Simulation summary

AgBr₂K in P-3m1, -1.5% biaxial strain in the (0001) plane
functional: PBEsol
average volume per atom: 27.6 A^3/atom

STeTi, two-dimensional structure, +2% biaxial strain in its plane
functional: SevenNet-l3i5 (machine-learned potential)
lowest optical phonon frequency at Γ (imaginary shown as negative): 93.53 cm-1

AsCd₂Cl in P3m1, -2.4% biaxial strain in the (0001) plane
functional: PBE0
computed band gap: 0.00 eV

B2 MnNi
functional: LDA
magnetization M: 2.11 μ_B/atom

AsGa₂InP₂ in Imm2, +2.4% uniaxial strain along [100], other dimensions held
functional: HSE06@PBE
computed lowest direct bandgap: 1.386 eV

SnCdTeSe in C2
functional: r2SCAN
density of states within about 0.2 eV of the Fermi energy: 0.178 states/eV per atom

AgHg in Pm-3m
functional: PET-OMat-S (machine-learned potential)
elastic stiffness coefficient c11: 61.14 GPa
elastic stiffness coefficient c12: 66.87 GPa
elastic stiffness coefficient c44: 17.53 GPa

BiFe₂O₆Ti in R3, -3% biaxial strain in the (11-20) plane
functional: CHGNet 0.3.0 (machine-learned potential)
average volume per atom: 11.8 A^3/atom

CHfMoN in P3m1
functional: MACE-MPA-0 (machine-learned potential)
remark: doubtful: it relaxed to a cell whose proportions differ from the given one's by over 8%
formation enthalpy: -0.77 eV/atom

CuMg₂O₄Zn in P4/mmm
functional: r2SCAN
formation enthalpy: -2.08 eV/atom

MgAgAs-type GePtTi
functional: AM05
lowest optical phonon frequency at Γ (imaginary shown as negative): 193.4 cm-1

O₄Te₃ in Pmmm, at 8 GPa
functional: HSE03
computed lowest direct bandgap: 1.114 eV

PdPtSn₈ in C222, -1% uniaxial strain along [100]
functional: PBE
density of states within about 0.2 eV of the Fermi energy: 0.350 states/eV per atom
E_strain: 0.765 meV per atom
stress along the uniaxial loading direction (positive for tension): -0.937 GPa

PtRuNi2Si4 in Pm, +1.6% biaxial strain in the (001) plane
functional: PBE
longest center-to-vertex distance in the Ni coordination polyhedron: 2.854 Å
strain component in the direction normal to (001): -1.369 %

C₆Si₅Ta in P3m1, +2% biaxial strain in the (0001) plane
functional: RPBE
computed band gap: 0.00 eV

AgNbO₆Sr₂ in Fm-3m
functional: PBE+rVV10L
remark: doubtful: it includes the strain energy of another functional's geometry
formation enthalpy: -2.13 eV/atom

SnAsF in F-43m, at 6 GPa
functional: PET-OMat-S (machine-learned potential)
average volume per atom: 18.7 A^3/atom

NaScTe₂ in I4/mcm
functional: PBEsol
hole effective mass (harmonic mean over directions): 0.530 m₀

S₂Sn in Fd-3m
functional: PET-MAD-S 1.6 (machine-learned potential)
average volume per atom: 23.6 A^3/atom

CoLi₂NiO₄ in C2/m
functional: PBEsol
density of states within about 0.4 eV of the Fermi energy: 0.330 states/eV per atom
spin polarization near the Fermi level: 71.52 %
E − E(Imma, form 1): 1.950 meV per atom

PtSi₂Ti in Pmma
functional: PBEsol
density of states within about 0.2 eV of the Fermi energy: 0.521 states/eV per atom

InN₂Y in P4/mmm
functional: WC
remark: doubtful
density of states within about 0.2 eV of the Fermi energy: 0.032 states/eV per atom

HfNbCSi in R3m
functional: PBEsol
remark: doubtful: it includes the strain energy of another functional's geometry
formation enthalpy: -0.61 eV/atom

Ag₃Au₃Sn₂ in Pmm2, at 2.5 GPa
functional: PBEsol
density of states within about 0.2 eV of the Fermi energy: 0.307 states/eV per atom

sigma-Ni₂O₇P₂, -1% biaxial strain in the (001) plane
functional: HSEsol
remark: not the ground state
magnetization M: 0.36 μ_B/atom

FNiV in R3m, -0.75% biaxial strain in the (0001) plane
functional: TPSS
density of states within about 0.2 eV of the Fermi energy: 0.915 states/eV per atom
average band velocity magnitude at E_F: 2.803 10⁵ m/s

CoMnNi₆ in P4/mmm, +4.5% biaxial strain in the (001) plane
functional: MEAM (force field)
average volume per atom: 11.5 A^3/atom

GaP in P-6m2
functional: GW (G₀W₀@PBE)
computed band gap: 1.36 eV
experiment: GaP (F-43m): band gap = 2.25 eV (p-type)

α-quartz SiO2 in P3221, -1.5% biaxial strain in the (0001) plane
functional: PBEsol
remark: without LO-TO splitting
top zone-centre optical mode: 1137 cm-1
experiment: unstrained SiO2 (P3221): highest zone-centre phonon = 1157 cm⁻¹ (1.5 K, infrared reflectivity fit)

AsIMg₂ in R3m, -1.5% uniaxial strain along [11-20]
functional: PBEsol
⟨ε_⊥⟩: 0.525 %

CdS₂Zn in Ima2, -1.5% biaxial strain in the (100) plane
functional: r2SCAN+rVV10
hole effective mass (harmonic mean over directions): 0.425 m₀

GeN₈Si₃Zn₄ in P-4
functional: r2SCAN
unit cell dimension a: 4.472 Å
unit-cell parameter c: 8.413 Å
calculated density: 5.236 g/cm³
nearest-neighbor distance averaged over all atoms: 1.827 Å
d_min(N–first shell): 1.748 Å
longest center-to-vertex distance in the N coordination polyhedron: 2.040 Å